Simulation summary

CoCs₂F₆ [Fm3̄m, cubic] | SCAN | maximum site-projected spin moment: 3.453 Bohr magnetons
BeCd₃S₁₀Zn₆ [Pm, monoclinic] | r²SCAN | mean atomic volume: 20.6 Å³ per atom
FeNi₃Pd₃Pt [Pmm2, orthorhombic] | EAM (force field) | mean atomic volume: 13.0 Å³ per atom
AuSnSb [P213] | HSE06 | theoretical Eg: 0.00 eV
As₅Ga₇Sb₂ [R3m, rhombohedral] | PET-OMAD-S+D3(BJ) (machine-learned potential) | mean atomic volume: 23.5 Å³ per atom
YAlO2S [P4mm], -2.4% biaxial strain in the (001) plane | HSE06 | unit cell dimension a: 3.555 angstrom | cell length c: 5.555 angstrom | calculated density: 4.256 g/cm^3 | nearest-neighbor distance averaged over all atoms: 2.023 angstrom | shortest Al–neighbor distance in the first coordination shell: 1.861 angstrom | longest Al bond length in the first coordination shell: 1.861 angstrom
B2 AlIr, +1.5% biaxial strain in the (111) plane | SCAN+rVV10 | mean atomic volume: 13.2 Å³ per atom
Zn3PbTe4 [P-43m] | EV93 | direction-averaged optical dielectric constant: 8.840 | directionally averaged long-wavelength refractive index: 2.973 | Δn (ne − no): 0.000
ε-InSe | r2SCAN+D3(BJ) | compression modulus: 27 GPa; vs lab value: InSe (3-layer polytype, R3m): bulk modulus 35 GPa (ultrasonic measurement)
C₁₆H₄Cl₄As₄ [P1̄, triclinic] | r2SCAN+D3(BJ) | mean atomic volume: 15.3 Å³ per atom
GePSb₂Sc₄ [P3̄m1, trigonal] | MACE-MPA-0 (machine-learned potential) | stiffness matrix element C44: 60.43 GPa | polycrystalline Poisson's ratio ν (Hill average): 0.308 | longitudinal sound velocity vl (polycrystalline): 4.750 km/s | isotropic aggregate VS: 2.503 km/s | Debye temperature from elastic constants: 295.4 K
ordered In₀.₅Sc₀.₅N [P3̄m1, trigonal], P-3m1 order with 25% unlike pairs | r²SCAN | ΔEf: -1.03 eV atom⁻¹
MoRu3Co2 [P-6m2] | GGA-PBEsol | mean atomic volume: 12.8 Å³ per atom
Hg₅MgS₃Te₃ [P3m1, trigonal] | r²SCAN | unit cell dimension a: 4.410 angstrom | cell length c: 21.63 angstrom | calculated density: 6.866 g/cm^3 | nearest-neighbor distance averaged over all atoms: 2.614 angstrom
Mg2Ta2O7 [C2/m] | GAM | directionally averaged hole effective mass (harmonic mean): 1.653 m_0 | median optical transition energy: 8.422 eV
AlIn₂MnSr [P4/mmm, tetragonal] | rMS-RPBEl (remark: not the ground state; doubtful) | mean atomic volume: 24.1 Å³ per atom
BrCl₆CsCuK [I4̄m2, tetragonal] | HSE06 (remark: doubtful: the cell may not be fully relaxed) | unit cell dimension a: 7.582 angstrom | cell length c: 10.79 angstrom | calculated density: 2.828 g/cm^3 | nearest-neighbor distance averaged over all atoms: 2.555 angstrom
Cd₃Se₂Te₃Zn₂ [Imm2, orthorhombic] | MS1 | theoretical minimum direct energy gap: 0.859 eV
Mo4ReS9Te [Cm], -1.6% biaxial strain in the (001) plane | HSE06+D3(BJ) | theoretical Eg: 0.00 eV
MoPtTi [Cmmm, orthorhombic] | HSE06 | mean atomic volume: 15.4 Å³ per atom
La2S2HF [P-6m2], on the lattice of La2Se2HF | r²SCAN | Debye temperature from elastic constants: 333.7 K
VSnO2 [R-3m] | mBEEF | near-Fermi-level density of states (DOS, window half-width ≈ 0.2 eV): 0.266 states/eV per atom | average band velocity magnitude at EF: 5.462 10⁵ m/s | DOS spin polarization near EF: 61.37 % | maximum site-projected spin moment: 1.909 Bohr magnetons
HfS2 [Fd-3m] | r2SCAN+D3(BJ) | theoretical minimum direct energy gap: 0.881 eV
ScHf3C2O2 [P3m1] | r²SCAN | theoretical Eg: 0.00 eV